Computed values

Within PBEsol, orthorhombic SrPbO3 [Pnma] is found to have a net magnetic moment of 0.0 μB/atom. Within r2SCAN, Sn<sub>6</sub>Mn<sub>6</sub>Dy [P6/mmm, #191] (remark: 4f moments left out; the magnetic order is undecided) is found to have a net magnetic moment of 0.0 μB/atom. As measured, it has a saturation moment per atom of 0.2385 μB (4.2 K, high-field free-powder magnetisation). Within HSE06, AlCdLa<sub>3</sub>S<sub>7</sub> [P6<sub>3</sub>, #173] is found to have a net magnetic moment of 0.0 μB/atom. Within r2SCAN+rVV10, Mo<sub>2</sub>Sm<sub>2</sub>C<sub>3</sub> [C2/m, #12] (remark: 4f moments left out) is found to have a net magnetic moment of 0.0 μB/atom. Within HSE06, HfTl<sub>2</sub>S<sub>3</sub> [P2<sub>1</sub>/m, #11] is found to have a net magnetic moment of 0.0 μB/atom. BiSb3Te3S3 [Cm] was studied in r2SCAN+rVV10, where its net magnetic moment equals 0.0 μB/atom. RhMn<sub>5</sub> [Cmmm, #65] was studied in r2SCAN (remark: the magnetic order is undecided), where its net magnetic moment equals 0.5 μB/atom. Within r2SCAN, Li<sub>3</sub>Sb [Fm-3m, #225] is found to have a net magnetic moment of 0.0 μB/atom. Within r2SCAN+rVV10, In<sub>2</sub>Mg<sub>2</sub>S<sub>5</sub> [P3m1, #156] is found to have a net magnetic moment of 0.0 μB/atom. Within r2SCAN+rVV10, AlGa<sub>2</sub>AsTe<sub>3</sub> [Cc, #9] is found to have a net magnetic moment of 0.0 μB/atom. Within r2SCAN+rVV10, SnLi<sub>2</sub>SiS<sub>4</sub> [I-42m, #121] is found to have a net magnetic moment of 0.0 μB/atom. Al<sub>16</sub>Rh<sub>7</sub>Zr<sub>6</sub> [Fm-3m, #225] was studied in r2SCAN (remark: the magnetic order is undecided), where its net magnetic moment equals 0.1 μB/atom. Within r2SCAN, Nb<sub>3</sub>Te<sub>2</sub> [I4/mmm, #139] is found to have a net magnetic moment of 0.0 μB/atom. MoHfSi [Pnma, #62] was studied in r2SCAN, where its net magnetic moment equals 0.0 μB/atom. SnCu<sub>2</sub>La<sub>2</sub> [P4/mbm, #127] was studied in r2SCAN, where its net magnetic moment equals 0.0 μB/atom. Within HSEsol, Cd<sub>16</sub>Mg<sub>8</sub>TeSe<sub>16</sub>S<sub>7</sub> [Pm, #6] is found to have a net magnetic moment of 0.0 μB/atom. Within r2SCAN, Zr15NiSi16 [Cm] is found to have a net magnetic moment of 0.0 μB/atom. Within r2SCAN, Nd<sub>4</sub>GeSe<sub>3</sub> [I4/mmm, #139] (remark: 4f moments left out) is found to have a net magnetic moment of 0.0 μB/atom. TiSc<sub>3</sub>N<sub>4</sub> [R-3m, #166] was studied in r2SCAN, where its net magnetic moment equals 0.0 μB/atom. thortveitite (Sc<sub>2</sub>Si<sub>2</sub>O<sub>7</sub>) [C2/m, #12] was studied in r2SCAN+U, where its net magnetic moment equals 0.0 μB/atom. LiSnTe2 [R-3m] was studied in r2SCAN+rVV10, where its net magnetic moment equals 0.0 μB/atom. CoW<sub>7</sub>Ta<sub>24</sub> [Fmmm, #69] was studied in r2SCAN, where its net magnetic moment equals 0.0 μB/atom. Within HSE06, Ba8La15TiO32 [C2/m] (remark: the magnetic order is undecided) is found to have a net magnetic moment of 0.0 μB/atom. Within r2SCAN, Ga<sub>2</sub>Mn<sub>5</sub>Si [Cmcm, #63] (remark: the magnetic order is undecided) is found to have a net magnetic moment of 0.0 μB/atom.